Calculated properties

When rutile SnO2 [P42/mnm] (-1% uniaxial strain along [001]) is calculated with LDA (remark: without LO-TO splitting), the top zone-centre optical mode is 745 cm⁻¹. In the lab, unstrained SnO2 (rutile, P42/mnm) shows a highest zone-centre phonon of 779.2 cm⁻¹ (powder, Raman).

We ran PBE on orthorhombic NbW [No. 65] (uniaxially strained by -1.5% along [010]) (remark: without LO-TO splitting) and found that its top zone-centre optical mode is 224 cm⁻¹.

We ran optB86b-vdW on cubic AgZn [No. 221] (using the MnZn cell parameters) (remark: without LO-TO splitting) and found that its top zone-centre optical mode is 236 cm⁻¹.

When monoclinic TiMoH [No. 8] is calculated with MACE-MPA-0 (machine-learned potential) (remark: without LO-TO splitting), the top zone-centre optical mode is 1472 cm⁻¹.

When tetragonal ordered Sr₀.₅Ca₀.₅TiO₃ [No. 121] ([100], [001] shear strain component = +1.5%) is calculated with MACE-MPA-0 (machine-learned potential) (remark: without LO-TO splitting), the top zone-centre optical mode is 808 cm⁻¹.

When monoclinic Pt₇NiGeSi₇ [No. 6] is calculated with PET-OMat-S (machine-learned potential) (remark: without LO-TO splitting), the top zone-centre optical mode is 415 cm⁻¹.

When LiCuCl2 [P4/mmm] is calculated with SevenNet-l3i5 (machine-learned potential) (remark: without LO-TO splitting), the top zone-centre optical mode is 236 cm⁻¹.

When elpasolite (K₂NaAlF₆) ((111) in-plane biaxial strain of +1.5%, no out-of-plane cell relaxation) is calculated with PBE (remark: without LO-TO splitting), the top zone-centre optical mode is 537 cm⁻¹. In experiments on unstrained K2NaAlF6 (Fm-3m), the highest zone-centre phonon is 590 cm⁻¹ (infrared band).